Computed values

Task: estimate the DFT-r2SCAN result for trigonal WRe2C (space group No. 156).
Answer: G-modulus 164 GPa and tensile modulus 432 GPa

Task: estimate the DFT-HSE06 result for cubic Cs2TlCuF6 (space group No. 225).
Answer: V/N 19.2 Å³/atom

Task: estimate the a cell of disordered spins (PBE+U, then mean field) result for Gd2Sc2OsCl4 (space group Cc) (transition: Néel).
Answer: mean-field estimate of T_N from the spin-disordered state 41 K

Q: What does DD-r2SCANH with spin-orbit coupling give for tetragonal BaLuHgF7 (space group No. 107)?
A: The calculated energy gap is 6.83 eV.

Task: estimate the G0W0 from r2SCAN result for Na3Mg2SbO6 (space group C2/m).
Answer: calculated direct–fundamental quasiparticle gap difference (G₀W₀, electron–hole interaction neglected) 0.12 eV

Q: What does DFT-PBE give for rhombohedral K3Cr4S8 (space group No. 166)?
A: The max. atomic moment is 2.83 Bohr magnetons, the volume magnetization μ0M is 0.41 T, the magnitude of the spin polarisation P at the Fermi energy is 100 % and the magnetic energy difference ΔE = E_other − EFM (lowest-energy other order) is 41 meV per magnetic atom.

Task: estimate the DFT-r2SCAN result for tetragonal Ca2MgFeSn2 (space group No. 129).
Answer: V/N 25.5 Å³/atom

Q: What does DFT-r2SCAN give for monoclinic Y11Ni6Cd2 (space group No. 8)?
A: The net spin moment is 0.00 μ_B/atom.

Q: What does DFT-HSE06 give for monoclinic BaB2O2F4 (space group No. 5)?
A: The net spin moment is 0.00 μ_B/atom.

Q: What does r2SCAN+rVV10 give for K2BaO2 (space group P-3m1)?
A: The theoretical density is 3.96 g/cm^3, the energy relative to competing phases is 39 meV per atom and the crystal binding energy relative to isolated atoms is 3.77 eV atom⁻¹.

Task: estimate the DFT-r2SCAN result for trigonal CoCu3Al6 (space group No. 156).
Answer: theoretical density 4.82 g/cm^3, energy relative to competing phases -18 meV per atom, crystal binding energy relative to isolated atoms 4.11 eV atom⁻¹ and density of states at the Fermi level 0.17 per eV per atom

Q: What does DFT-PBEsol give for Pt5RhO8 (space group P-4m2)?
A: The V/N is 12.3 Å³/atom.

Q: What does r2SCAN+U give for TiCl3 (space group P-1)?
A: The E_form is -1.78 eV atom⁻¹.
Experiment gives TiCl3 (R-3) a formation enthalpy of -721.3 kJ/mol, or -1.869 eV/atom (powder, 298.15 K, solution calorimetry combined with heat of formation of TiCl4(liq)).

Task: estimate the DFT-r2SCAN result for rhombohedral Pd5Ag2ZnSn2 (space group No. 166).
Answer: net spin moment 0.00 μ_B/atom

Task: estimate the DFT-HSE06 result for hexagonal Cs2KZn3As3 (space group No. 189).
Answer: calculated minimum direct band gap 1.18 eV

Q: What does DFT-r2SCAN give for monoclinic NaNi3O6 (space group No. 12)?
A: The E_form is -1.18 eV atom⁻¹.

Task: estimate the r2SCAN+U result for orthorhombic Sr2CrF6 (space group No. 71).
Answer: theoretical density 4.30 g/cm^3 and energy relative to competing phases 116 meV per atom

Q: What does DFT-r2SCAN give for Cu2MnSe4 (space group I-42d)?
A: The net spin moment is 0.00 μ_B/atom.

Q: What does DFT-r2SCAN give for cervantite (SbO2)?
A: The net spin moment is 0.00 μ_B/atom.

Q: What does r2SCAN+rVV10 give for monoclinic Ra3BaGe2 (space group No. 11)?
A: The G-modulus is 12 GPa and the tensile modulus is 31 GPa.

Q: What does DFT-HSE06 give for Ba3Tm2S6 (space group R-3c) (remark: 4f levels left out)?
A: The calculated minimum direct band gap is 3.32 eV.

Task: estimate the r2SCAN+D3 result for triclinic Mg(OH)2·H2O (space group No. 1).
Answer: V/N 7.1 Å³/atom

Q: What does DFT-r2SCAN give for scheelite-type LaAsO4?
A: The net spin moment is 0.00 μ_B/atom.

Q: What does DFT-HSE06 give for U4CPS2 (space group R-3m)?
A: The calculated energy gap is 0.00 eV.

Q: What does DFT-r2SCAN give for tetragonal EuNbO4 (space group No. 141) (remark: the magnetic order is undecided)?
A: The max. atomic moment is 5.92 Bohr magnetons, the volume magnetization μ0M is 0.77 T and the magnetic energy difference ΔE = E_other − EFM (lowest-energy other order) is 1 meV per magnetic atom.

Q: What does the learned potential PET-MAD (on structures that it relaxed and DFT didn't) give for cubic HgF2 (ion: F, by: interstitial)?
A: The ML-potential diffusion barrier for interstitial F is 0.09 eV and the 3D migration barrier of interstitial F (machine-learning potential) is 0.09 eV.

Task: estimate the G0W0 from r2SCAN result for BiTeI (space group P3m1) (start: r²SCAN).
Answer: lowest direct QP gap from one-shot GW starting from r2SCAN 1.91 eV and Eg,dir − Eg (G0W0 on r2SCAN) 0.04 eV
Experiment gives BiTeI (P-3m1) a band gap of 0.38 eV.

Q: What does DFT-r2SCAN give for rhombohedral Fe2Co4GaSi (space group No. 166)?
A: The net spin moment is 1.38 μ_B/atom.

Q: What does DFT-PBEsol give for monoclinic AgHgAsTe3 (space group No. 9) (compare: mixture)?
A: The PBEsol equilibrium volume is 27.78 Å³/atom and the PBEsol formation enthalpy ΔHf at 0 K is -0.027 eV atom⁻¹.

Q: What does DFT-HSE06 give for orthorhombic CsSiF5 (space group No. 44)?
A: The calculated energy gap is 8.48 eV.

Q: What does DFT-r2SCAN give for K2NaOsO6 (space group Imm2)?
A: The E_form is -1.42 eV atom⁻¹.

Task: estimate the DFT-HSE06 result for tetragonal TlTcO4.
Answer: calculated energy gap 3.16 eV